First-principles data

Crystal & Space group & Case & measured & Method & Result \\
\hline
TiMoGe & Pnma & +2% uniaxial strain along [010] & - & r²SCAN & lattice parameter a 6.734 Å; unit-cell parameter b 3.466 Å; c 8.187 Å; mass density 7.525 g/cm^3; average nearest-neighbor distance 2.574 Å; minimum first-shell coordination distance d_min of Ge 2.536 Å \\
C4N5S3 & P-1, No. 2 & +1% [010] uniaxial strain & C4N5S3 (P-1): a = 4.446, b = 8.407, c = 9.671 Å (single crystal, 293 K, single-crystal X-ray diffraction, on the paper's own axes) & r2SCAN+D3(BJ) & lattice parameter a 4.147 Å; unit-cell parameter b 8.492 Å; c 9.909 Å; mass density 2.181 g/cm^3; average nearest-neighbor distance 1.427 Å; minimum first-shell coordination distance d_min of S 1.619 Å \\
AlB3As4 & R3m & +2% uniaxial strain along [1-100] & - & HSE & lattice parameter a 3.561 Å; c 35.18 Å; mass density 4.684 g/cm^3; average nearest-neighbor distance 2.109 Å; minimum first-shell coordination distance d_min of As 2.069 Å; first-shell As bond distance (max.) 2.314 Å \\
Y7Ni2TeSe & Imm2, No. 44 & +0.5% [001] uniaxial strain & - & r²SCAN & lattice parameter a 3.854 Å; unit-cell parameter b 15.35 Å; c 9.557 Å; mass density 5.559 g/cm^3; average nearest-neighbor distance 2.899 Å; minimum first-shell coordination distance d_min of Se 3.014 Å \\
Ag7Cu3 & C2/m & at 12 GPa & - & r²SCAN & lattice parameter a 9.309 Å; unit-cell parameter b 2.811 Å; c 11.04 Å; mass density 10.97 g/cm^3; average nearest-neighbor distance 2.610 Å; minimum first-shell coordination distance d_min of Ag 2.548 Å \\
KTaO3 & Pm-3m, No. 221 & - & a = 3.989 Å (cubic perovskite), density 7.012 g/cm³ (cubic perovskite) & HSE & lattice parameter a 3.986 Å; mass density 7.027 g/cm^3; average nearest-neighbor distance 2.158 Å \\
Sn3GeTe4 & P2/c & - & - & r²SCAN & lattice parameter a 7.708 Å; unit-cell parameter b 8.987 Å; c 7.683 Å; mass density 6.221 g/cm^3; average nearest-neighbor distance 2.994 Å; cell angle beta (conventional cell) 109.6 deg \\
MnFe8Pd3 & Pmmm, No. 47 & - & - & GGA-PBEsol & lattice parameter a 4.037 Å; unit-cell parameter b 4.059 Å; c 9.171 Å; mass density 9.070 g/cm^3; average nearest-neighbor distance 2.519 Å \\